Calculations on Pb3W2O9 (space group R-3c) with MACE-MPA-0 (machine-learned potential) yield a V/N of 15.3 A^3/atom. With GW (G₀W₀@PBE), we obtain for cubic HfO2 a computed band-gap energy of 5.51 eV. Experimentally, HfO2 (phase not stated) has a band gap of 5.9 eV. Calculations on Ba2 Fe1 O6 Ta1 (space group P4/mmm, no. 123) with revPBE (remark: doubtful: it includes the strain energy of another functional's geometry) yield a ΔE_f of -2.42 eV/atom. With PBE, we obtain for Ge1 Hf1 O8 Si2 (space group P3m1, no. 156) (under 1.5 GPa) a computed band-gap energy of 3.84 eV. With PBEsol, we obtain for Au3 Ni3 Sn2 (space group Pm, no. 6) ((001) plane strained biaxially by +0.5%) (remark: doubtful: the average over energy may be far from the value at the Fermi level itself, and can even change the other way) a density of electronic states g(E) within roughly 0.2 eV on either side of the Fermi level of 0.516 states/eV per atom. With PBE, we obtain for Mg1 O8 W2 Zn1 (space group P2, no. 3) (-1.2% axial strain in the [001] direction) an electron effective mass of 1.59 m_e. Calculations on MgSnN2 (space group R3m) with PET-OMAD-S (machine-learned potential) yield a V/N of 14.1 A^3/atom. With r2SCAN, we obtain for cubic double perovskite Sr2MnMoO6 (space group Fm-3m, no. 225) (remark: doubtful: differences from other cells or methods may come from unequal k-meshes, smearings or other settings) a largest atomic spin magnetic moment of 3.647 Bohr magnetons. Experiment gives Sr2MnMoO6 (P21/c) an ordered moment of 4.17 μB (for Mn, 1.8 K, neutron powder diffraction). With PBE, we obtain for Cd1 Hg4 S5 (space group I-4m2, no. 119) (+1.5% axial strain in the [110] direction) an energy difference ΔE with respect to the unstrained lattice of 0.428 meV per atom and a uniaxial stress σ (positive in tension) of 0.372 GPa. Calculations on Au1 S2 Sb1 (space group C2/m, no. 12) with PBE yield a crystallographic density D_x of 7.224 g cm⁻³, an average nearest-neighbor distance ⟨d_NN⟩ of 2.630 Å, a lattice constant a of 7.016 Å, a length of lattice vector b of 3.862 Å, a cell length c of 7.347 Å and a ∠(a, c) of the conventional cell of 117.8 °. With PBE0@PBE, we obtain for Bi1 Li2 Nb1 O6 (space group R3, no. 146) ((0001) plane strained biaxially by -1%) a computed lowest direct bandgap of 4.011 eV. With Stillinger-Weber (force field), we obtain for Hg4SeTe3 (space group R3m) (-4.5% biaxial strain in the (0001) plane, other dimensions held) an energy difference ΔE with respect to the unstrained lattice of 42.83 meV per atom and a mean in-plane normal stress in the tension-positive convention of -4.910 GPa.